Simulation summary

| Compound | Space group | System | Method | Result | observed |
|---|---|---|---|---|---|
| ZrTa4W3C8 | R3m, no. 160 | - | PET-MAD-S 1.6 (machine-learned potential) | wavenumber of the lowest-lying optical phonon at the Brillouin zone centre (negative if imaginary) 50.73 cm^-1 | - |
| Si3H | P-3m1, no. 164 | -1% biaxial strain in the (0001) plane | rev-vdW-DF2 | wavenumber of the lowest-lying optical phonon at the Brillouin zone centre (negative if imaginary) 75.04 cm^-1 | - |
| titanium dioxide | Pbcn, no. 60 | on the lattice of SnO2 | DFT-PBEsol | wavenumber of the lowest-lying optical phonon at the Brillouin zone centre (negative if imaginary) -203.3 cm^-1; average electronic part of the relative permittivity 7.355; long-wavelength refractive index n_∞ averaged over polarisation directions 2.712 | unstrained TiO2 (anatase, I41/amd): refractive index 2.554 (at 589 nm); unstrained TiO2 (rutile, P42/mnm): electronic permittivity 7 (single crystal, direction not clearly stated) |
| YPtBi | F-43m | - | DFT-PBE | wavenumber of the lowest-lying optical phonon at the Brillouin zone centre (negative if imaginary) 108.0 cm^-1 | - |
| Au5Bi | R32, no. 155 | - | PET-OMAD-S (machine-learned potential) | wavenumber of the lowest-lying optical phonon at the Brillouin zone centre (negative if imaginary) -34.59 cm^-1 | - |
| thorium titanate | C2/c, no. 15 | +1% uniaxial strain along [010] | DFT-PBEsol | wavenumber of the lowest-lying optical phonon at the Brillouin zone centre (negative if imaginary) 78.56 cm^-1; average electronic part of the relative permittivity 5.770; long-wavelength refractive index n_∞ averaged over polarisation directions 2.402 | - |
| rhombohedral molybdenum disulfide | - | -2% biaxial strain in the (0001) plane | PBE+D3(BJ) | wavenumber of the lowest-lying optical phonon at the Brillouin zone centre (negative if imaginary) 290.4 cm^-1; average electronic part of the relative permittivity 12.76 | unstrained MoS2 (P63/mmc): electronic permittivity 15.2 (single crystal, in the basal plane, oscillator fit to polarized infrared reflectance) |
| NaIO2F2 | Cmcm | +1.2% biaxial strain in the (010) plane | DFT-PBEsol | wavenumber of the lowest-lying optical phonon at the Brillouin zone centre (negative if imaginary) 49.50 cm^-1; average electronic part of the relative permittivity 2.754; long-wavelength refractive index n_∞ averaged over polarisation directions 1.660 | - |
| ordered Sn0.5Ge0.5O2 | Cmmm, no. 65 | - | rigid-ion Morse (force field) | wavenumber of the lowest-lying optical phonon at the Brillouin zone centre (negative if imaginary) 166.5 cm^-1 | - |
| InSe | - | sheet | DFT-PBE | wavenumber of the lowest-lying optical phonon at the Brillouin zone centre (negative if imaginary) 36.50 cm^-1 | - |
| ZrSi5N8 | Pm, no. 6 | - | GFN1-xTB (tight binding) | wavenumber of the lowest-lying optical phonon at the Brillouin zone centre (negative if imaginary) 64.81 cm^-1 | - |
| ordered Hf0.25Zr0.75S2 | Amm2, no. 38 | - | SevenNet-l3i5 (machine-learned potential) | wavenumber of the lowest-lying optical phonon at the Brillouin zone centre (negative if imaginary) 46.40 cm^-1 | - |